Formula & Space group & Case & Theory & Remark & Result & expt. \\
\hline
orthorhombic TiSiC$_{2}$ & Pmc2$_{1}$, No. 26 & - & DD-r²SCANH & - & calculated widest band gap in the vicinity of the Fermi level 1.253 eV; calculated energy separation between the highest filled and lowest empty states 1.253 eV & - \\
orthorhombic Cd$_{2}$MgSeTe$_{2}$ & Imm2, No. 44 & cadmium-site mercury (Hg$_{Cd}$) (next to 2 Se and 2 Te), 1 out of 10 & HSE06 & - & calculated widest band gap in the vicinity of the Fermi level 1.686 eV; calculated energy separation between the highest filled and lowest empty states 1.686 eV & - \\
2H-CuScO$_{2}$ & P6$_{3}$/mmc, No. 194 & scandium-site tantalum (Ta$_{Sc}$), 1 out of 8 & PBEsol & - & calculated widest band gap in the vicinity of the Fermi level 0.921 eV; calculated energy separation between the highest filled and lowest empty states 0.921 eV & undoped CuScO2 (phase not stated): optical gap 3.3 eV \\
wurtzite GaP & P63mc & Ni substituting for Ga, 1 in 18 & BLYP & - & calculated widest band gap in the vicinity of the Fermi level 0.987 eV; calculated energy separation between the highest filled and lowest empty states 0.000 eV & GaP (wurtzite, P63mc): band gap 2.13 eV (nanostructure, 4 K) \\
Ba2BO3Br & P-3m1 & - & evGW@r²SCAN & - & calculated widest band gap in the vicinity of the Fermi level 5.501 eV; calculated energy separation between the highest filled and lowest empty states 5.501 eV & - \\
trigonal Au$_{3}$CsS$_{2}$ & P$\bar{3}$m1, No. 164 & sulfur-site chlorine (Cl$_{S}$), 1 out of 12 & HSE06 & - & calculated widest band gap in the vicinity of the Fermi level 1.588 eV; calculated energy separation between the highest filled and lowest empty states 0.767 eV; total magnetic moment per cell 1 μB; maximum local spin moment 0.178 μB & - \\
tetragonal Bi$_{2}$MgO$_{6}$ & P4$_{2}$/mnm, No. 136 & bismuth-site arsenic (As$_{Bi}$), As doping level: 6.25% & HISS+SOC & - & calculated widest band gap in the vicinity of the Fermi level 2.361 eV; calculated energy separation between the highest filled and lowest empty states 2.361 eV & undoped Bi2MgO6 (trirutile, P42/mnm): band gap 1.66 eV (powder, UV-Vis diffuse reflectance) \\
pseudo-hollandite Cr$_{5}$TlSe$_{8}$ & - & neutral interstitial thallium (Tl$_{i}$), 28-atom supercell & HSE06 & - & calculated widest band gap in the vicinity of the Fermi level 0.438 eV; calculated energy separation between the highest filled and lowest empty states 0.000 eV; total magnetic moment per cell 31 μB; maximum local spin moment 3.294 μB & - \\
monoclinic GaCd$_{2}$CuS$_{4}$ & Cm, No. 8 & neutral missing copper atom (v$_{Cu}$), 32-atom supercell & r2SCAN & - & calculated widest band gap in the vicinity of the Fermi level 0.740 eV; calculated energy separation between the highest filled and lowest empty states 0.000 eV & - \\
monoclinic MoBa$_{3}$O$_{6}$ & C2/m, No. 12 & oxygen-site phosphorus (P$_{O}$) (4-fold site), 1 out of 18 & r²SCAN+D3(BJ)-ATM & - & calculated widest band gap in the vicinity of the Fermi level 1.105 eV; calculated energy separation between the highest filled and lowest empty states 1.105 eV & - \\
PbSe2 & I4/mcm & - & HSE06 & - & calculated widest band gap in the vicinity of the Fermi level 0.267 eV; calculated energy separation between the highest filled and lowest empty states 0.267 eV & - \\
triclinic Cd$_{2}$BaK$_{2}$Te$_{4}$ & P$\bar{1}$, No. 2 & cadmium-site antimony (Sb$_{Cd}$), 1 out of 6 & PBEsol & doubtful & calculated widest band gap in the vicinity of the Fermi level 0.381 eV & - \\